Simulation summary

## rhombohedral TlYS2 (R-3m), neutral point defect Y_Tl, 28-atom cell, from the pure elements
DFT (PBEsol) results
formation energy: -0.65 eV

## orthorhombic InGa2Sb3 (Imm2)
DFT (PBEsol) results
lattice constant a: 4.417 Å
lattice constant b: 13.25 Å
lattice constant c: 6.251 Å
density: 5.624 g/cm³
mean distance to the nearest neighbour: 2.673 Å
shortest distance between two atoms: 2.648 Å

## r-BN, isolated sheet, 3 layers
DFT (PBE) results
theoretical smallest direct gap: 4.370 eV
observed: BN (hexagonal (layered), P63/mmc): smallest direct gap = 6.42 eV (film, 300 K, photocurrent excitation spectroscopy)

## trigonal Se (P3121), point defect Cl_Se, under -0.8% of biaxial strain in the (0001) plane, 1 in 27
HSE03 results
net spin moment of the cell: 1 μB
largest spin moment on one atom: 0.174 μB